intermetallic SrCa2Au5 [Amm2, No. 38]; r2SCAN; average volume per atom: 23.8 Å3/atom
KFeSeS [C2/m, No. 12]; r2SCAN; average volume per atom: 27.1 Å3/atom
calcium magnesium silicide CaMgSi [P4/nmm, No. 129]; rev-vdW-DF2; average volume per atom: 23.0 Å3/atom [experiment: CaMgSi (Pnma): volume = 22.68 Å³/atom (100 K, diffraction)]
tantalum cobalt nickel germanide Ta2Co2NiGe [Cmcm, No. 63]; PBEsol; average volume per atom: 12.8 Å3/atom
CaAl2O4 [Fd-3m]; HSE06; average volume per atom: 10.7 Å3/atom [experiment: CaAl2O4 (P21/c): volume = 12.73 Å³/atom (diffraction)]
scandium hafnium titanium nitride Sc2Hf3Ti7N12 [P-3m1, No. 164]; r2SCAN; average volume per atom: 10.3 Å3/atom
CaInBr3 [Cmcm]; vdW-DF-cx; average volume per atom: 31.4 Å3/atom
niobium molybdenum carbide Nb6MoC6 [R-3, No. 148]; r2SCAN; average volume per atom: 11.9 Å3/atom
AgSbP14 [Pnma, No. 62]; r2SCAN; average volume per atom: 22.3 Å3/atom
ZrSb [P213]; r2SCAN; average volume per atom: 22.8 Å3/atom
Ru2ZrGa [Fm-3m]; r2SCAN; average volume per atom: 15.4 Å3/atom
magnesium oxide MgO [Fm-3m, No. 225]; r2SCAN; average volume per atom: 9.3 Å3/atom [experiment: volume = 9.33 Å³/atom (diffraction)]